DFT results

formula  symmetry  case  experimental value  method  remark  result
CsBrF2  Pnnm  +1% (010) biaxial strain  -  r2SCAN  -  cell volume per atom 28.1 A^3/atom
ordered KSe0.5S0.5  P63mc  +1.5% (0001) biaxial strain  -  r2SCAN  without LO-TO splitting  highest optical phonon frequency at Γ 359 cm-1
BaLaPd2Sb2  P-3m1  -  -  PBEsol  -  E_f -1.04 eV atom⁻¹
BaYZn2Ge2  P-3m1  -  -  r2SCAN  -  E_f -0.66 eV atom⁻¹
SrCaSb  I4/mmm  at 4 GPa  -  LDA+SOC  without LO-TO splitting  highest optical phonon frequency at Γ 232 cm-1
Rh2PdZn3  P4/mmm  under biaxial strain of +1% in the (100) plane, other dimensions fixed  -  PET-OMat-S (machine-learned potential)  -  lowest zone-centre optic mode frequency (negative when imaginary) 93.68 cm-1
ordered Mg0.5Hg0.5Te  Pmn21  -  -  TPSS  -  cell volume per atom 32.6 A^3/atom
A-type Y2O3  -  -  Y2O3 (Ia-3): highest zone-centre phonon 592 cm⁻¹ (powder, Raman)  r2SCAN+D3(BJ)  without LO-TO splitting  highest optical phonon frequency at Γ 509 cm-1
Rb4HCl3  Cmmm  pressure: 8 GPa  -  HSE06  -  calculated direct band gap 5.369 eV
HfGeTe  P4/nmm  -  -  MACE-MPA-0 (machine-learned potential)  -  E_f -0.70 eV atom⁻¹
Fe6IrRh2Au3  C2/m  -  -  PBEsol  -  cell volume per atom 13.5 A^3/atom
CaMgPd2O6  Amm2  -  -  mBEEF  -  calculated band gap E_g 1.44 eV